DFT results

DFT-LDA predicts that LaZr2Pd2 [I4/mmm] has a D(E) averaged from about 0.2 eV below to about 0.2 eV above E_F of 0.817 states/eV per atom.

PET-OMat-S (machine-learned potential) gives NiPd3 [Cmmm] (remark: without LO-TO splitting) a highest Γ-point phonon frequency of 249 cm^-1.

revTPSS gives YHfNi2 [P4/mmm] a D(E) averaged from about 0.2 eV below to about 0.2 eV above E_F of 0.844 states/eV per atom and a mean carrier speed at the Fermi energy of 3.768 10⁵ m/s.

r2SCAN meta-GGA predicts that NiCuAl2 [Imm2] (+3% biaxial strain in the (001) plane) has a length of lattice vector a of 2.828 Å, a length of lattice vector b of 8.038 Å, a cell parameter along the c axis of 4.610 Å, a density of 5.584 g cm⁻³, a mean distance to the closest neighbouring atom of 2.524 Å and a minimum first-shell coordination distance d_min of Al of 2.519 Å.

HSE06+D3(BJ) gives vacancy-ordered double perovskite Rb2PdBr6 [Fm-3m] an average volume per atom of 29.7 Å3/atom. In the lab, it shows a volume of 27.94 Å³/atom (diffraction).

r2SCAN meta-GGA gives Lu2NO [R-3m] a D(E) averaged from about 0.4 eV below to about 0.4 eV above E_F of 0.218 states/eV per atom.

DFT (PBEsol) predicts that Ti2RuNi2Pt5 [P4/mmm] has a lowest Γ-point phonon frequency excluding acoustic modes (imaginary reported as negative) of 47.42 cm^-1.

HSE06 hybrid DFT predicts that Na2IrF6 [P-31m] has an average volume per atom of 13.6 Å3/atom.

DFT (PBEsol) predicts that PuPt2Si2 [P4/nmm] (remark: not the ground state) has a length of lattice vector a of 4.179 Å, a cell parameter along the c axis of 9.782 Å, a density of 13.42 g cm⁻³, a mean distance to the closest neighbouring atom of 2.561 Å, a minimum first-shell coordination distance d_min of Pu of 3.171 Å and a maximum first-shell Pu–neighbour separation r_max of 3.262 Å.

HSE06 hybrid DFT gives Co2Al3 [I4/mmm] (at 4.5 GPa) a computed VBM–CBM gap of 0.00 eV.

r2SCAN+D3(BJ) predicts that zincblende CdSe has a formation energy of -0.73 eV atom⁻¹. Measurements on CdSe (α, P63mc) find a formation enthalpy of -147.7 kJ/mol (298.15 K, second-law evaluation, Knudsen effusion vapour pressure).

DFT (PBEsol) gives InAlZnO4 [R3m] (on the lattice of InGaZnO4) a lowest Γ-point phonon frequency excluding acoustic modes (imaginary reported as negative) of 94.12 cm^-1, a direction-averaged optical dielectric constant of 4.209 and an orientationally averaged refractive index in the long-wavelength limit of 2.052.

MACE-MPA-0 (machine-learned potential) predicts that Rb2LiScH6 [Fm-3m] (remark: without LO-TO splitting) has a highest Γ-point phonon frequency of 1158 cm^-1.

DFT (PBEsol) gives Cu9In2Ge [P4/mmm] an average volume per atom of 13.2 Å3/atom.

PET-OMat-S (machine-learned potential) gives Ag4NiIn3 [P2/m] an average volume per atom of 19.1 Å3/atom.

HSE06 hybrid DFT predicts that Mg5SSeTe3 [R3m] has a computed VBM–CBM gap of 2.55 eV.

PET-MAD-S 1.6 (machine-learned potential) gives antiperovskite Na3SeH an average volume per atom of 17.8 Å3/atom.

DFT (PBEsol) predicts that RhNi4 [I4/mmm] has a D(E) averaged from about 0.2 eV below to about 0.2 eV above E_F of 1.633 states/eV per atom, a degree of spin polarisation around E_F of -53.01 %, a VRH shear modulus G of 109.6 GPa, a modulus of elasticity (Hill average) of 284.1 GPa, an elastic modulus C11 of 391.5 GPa and an elastic modulus C12 of 125.2 GPa.

HSE12s predicts that CdSnS [P3m1] (+2.4% biaxial strain in the (0001) plane) has a D(E) averaged from about 0.2 eV below to about 0.2 eV above E_F of 0.278 states/eV per atom and a mean carrier speed at the Fermi energy of 7.045 10⁵ m/s.

HSE06 hybrid DFT predicts that BeAg2SiTe3S [P1] has a computed VBM–CBM gap of 2.08 eV.

r2SCAN meta-GGA gives Ti2Si2MoC5 [P3m1] (P3m1 order with 25% unlike pairs) an average volume per atom of 12.0 Å3/atom.

HSE06 hybrid DFT gives MgZn3C4N8 [R-3m] an elastic modulus C33 of 401.6 GPa, an elastic modulus C44 of 11.28 GPa and a Poisson's ratio (Hill) of 0.367.

MACE-MPA-0 (machine-learned potential) predicts that LaMnIrP2 [F222] has a bulk modulus B of 84 GPa.

LDA (VWN) gives Tl2SnSeTe [P2_1/m] (on the lattice of K2SnSeTe) a computed min. direct gap of 0.516 eV.

TM gives MgSc3S [Cmcm] (remark: doubtful: it includes the strain energy of another functional's geometry) a formation energy of -0.79 eV atom⁻¹.

EAM (force field) gives Co4NiAl3 [P4mm] (remark: doubtful: it relaxed to a cell whose proportions differ from the given one's by over 8%) a lowest Γ-point phonon frequency excluding acoustic modes (imaginary reported as negative) of 119.5 cm^-1.

DFT (PBEsol) predicts that NbAg2 [Immm] (on the lattice of NbPt2) has a D(E) averaged from about 0.2 eV below to about 0.2 eV above E_F of 0.665 states/eV per atom, a mean carrier speed at the Fermi energy of 3.835 10⁵ m/s, a VRH shear modulus G of 65.68 GPa, a modulus of elasticity (Hill average) of 179.5 GPa, a Poisson's ratio (Hill) of 0.366 and a polycrystalline longitudinal elastic wave velocity v_l of 5.324 km s⁻¹.

DFT-LDA gives C12F8N4S2 [C2/m] (remark: doubtful: it includes the strain energy of another functional's geometry) a formation energy of -0.38 eV atom⁻¹.

r2SCAN meta-GGA predicts that Pd8Ga6SnGe [R3] (+1% biaxial strain in the (0001) plane) has a D(E) averaged from about 0.4 eV below to about 0.4 eV above E_F of 0.206 states/eV per atom, a strain energy of 1.981 meV/atom and an average in-plane normal stress (+ tensile, − compressive) of 2.035 GPa.

vdW-DF3-opt1 gives Sc4PtAuAg6 [I4mm] a formation energy of -0.54 eV atom⁻¹.

HSE06 hybrid DFT predicts that Ti8SnGeN4O2 [Imm2] (-3.6% biaxial strain in the (001) plane) has a D(E) averaged from about 0.4 eV below to about 0.4 eV above E_F of 0.380 states/eV per atom.

r2SCAN meta-GGA gives Rb4ZrTiP4 [I222] an electron band mass of 1.58 mₑ.